Calculated properties

[PBEsol] ordered ZnSe0.5Te0.5 (P3m1, #156): G_VRH = 25.24 GPa, VRH Young's modulus = 65.81 GPa, elastic stiffness constant C11 = 91.25 GPa, elastic stiffness constant C12 = 41.31 GPa, elastic stiffness constant C13 = 31.98 GPa, elastic stiffness constant C33 = 110.5 GPa
[PBEsol] Ca2Ti3O8 (C2/m, #12): formation energy per atom = -3.22 eV atom⁻¹
[r2SCAN] Cd3Se2Te(110) slab (Cmc21, #36), 8.7 Å film: EA = 4.00 eV
[LDA] ordered Ta0.5Nb0.5C (R-3m, #166): unit-cell parameter a = 3.119 Å, cell parameter along the c axis = 15.29 Å, density ρ = 11.52 g/cm³, average nearest-neighbor distance ⟨dNN⟩ = 2.202 Å, shortest interatomic distance = 2.198 Å
[PBE+D3(BJ)] ordered In0.5Ga0.5Se (P3m1, #156): average volume per atom = 26.8 Å³ per atom
[PBE] La5YO9 (Cm), neutral La vacancy (site 1 of 5), 45-atom cell: calculated widest gap in the density of states around EF = 3.841 eV, calculated ε(lowest unoccupied) − ε(highest occupied) = 0.000 eV
[SevenNet-0 (machine-learned potential)] ordered Cs0.5Rb0.5SbO3 (Fm-3m, #225): speed of sound (shear waves, polycrystal) = 3.650 km/s, elastic-constant Debye temperature TD = 495.5 K
[r2SCAN+D3(BJ)] HfSnS4 (P3m1, #156), Zr incorporated on the Hf sublattice, 1 in 4: unit-cell parameter a = 3.646 Å, cell parameter along the c axis = 11.88 Å, mean dopant-site bond length (CN = 6) = 2.562 Å, volume change per atom = 0.254 %
[PBE] tetragonal rutile VO2(001) slab, 4.2 Å film (remark: doubtful: it includes the strain energy of another functional's geometry): E_surf = 1.44 J m-2
[r2SCAN+D3(BJ)] ordered Mg0.5Zn0.5O (P3m1, #156), neutral Mg vacancy, under +2% of biaxial strain in the (0001) plane, 36-atom cell, from the pure elements: ΔEf = 9.20 eV
[LDA] CaCuP (P63/mmc, #194) (remark: doubtful): N(E) within ~0.4 eV of EF = 0.138 states/eV per atom
[r2SCAN] FeB-type YNi (Pnma): N(E) within ~0.4 eV of EF = 0.702 states/eV per atom
[LDA] LiAuSn2(10-10) slab (P-3m1, #164), 7.4 Å film: average nearest-neighbor distance ⟨dNN⟩ = 2.667 Å, extent of the slab's atomic coordinates along the surface normal = 5.923 Å, shortest interatomic distance = 2.643 Å
[PBE] Fe3Si(110) slab (Fm-3m, #225), 9.9 Å film: average nearest-neighbor distance ⟨dNN⟩ = 2.414 Å, extent of the slab's atomic coordinates along the surface normal = 7.994 Å, shortest interatomic distance = 2.401 Å
[PBEsol] BaSrNb2O6 (I4/mmm), N substituting for O, 1 in 18: N(E) within ~0.4 eV of EF = 0.222 states/eV per atom
[LDA] CaBeZnGe2(100) slab (P4/nmm, #129), 6.1 Å film: work function φ = 4.43 eV
[PBEsol] 3R-AgAlO2(11-20) slab, 5.8 Å film: E_surf = 1.29 J m-2
[PBE] RhAl (R-3m, #166): unit-cell parameter a = 4.243 Å, cell parameter along the c axis = 5.198 Å, density ρ = 7.983 g/cm³, average nearest-neighbor distance ⟨dNN⟩ = 2.599 Å, mean Rh–neighbor distance (8 nearest neighbors) = 2.599 Å; vs lab value: RhAl (Pm-3m): density 8.1 g/cm³ (X-ray)
[r2SCAN] anatase HfO2 (I41/amd), (001) surface, 13.1 Å film: ionisation energy = 6.15 eV
[SCAN] TiOsP (P31m), neutral Os vacancy, 27-atom cell: N(E) within ~0.4 eV of EF = 0.537 states/eV per atom
[LDA] WMoSi4 (C2/m): shortest interatomic distance = 2.568 Å
[PET-MAD-S 1.6+D3(BJ) (machine-learned potential)] ordered Ga0.8Al0.2P (R3m, #160): elastic stiffness constant C44 = 43.42 GPa, VRH Poisson's ratio = 0.247, HV (empirical estimate) = 7.498 GPa, vL (polycrystal) = 6.217 km/s, speed of sound (shear waves, polycrystal) = 3.602 km/s, elastic-constant Debye temperature TD = 438.5 K
[MACE-MPA-0 (machine-learned potential)] rhombohedral NaNbO3 (R3c, #161): average volume per atom = 12.6 Å³ per atom; vs lab value: volume 11.93 Å³/atom (84 K, diffraction)
[PBEsol] TaW2, (10-10) film, about 8 Å thick ({211} on the underlying cubic axes), with Nb for the outermost W: N(E) within ~0.2 eV of EF = 0.967 states/eV per atom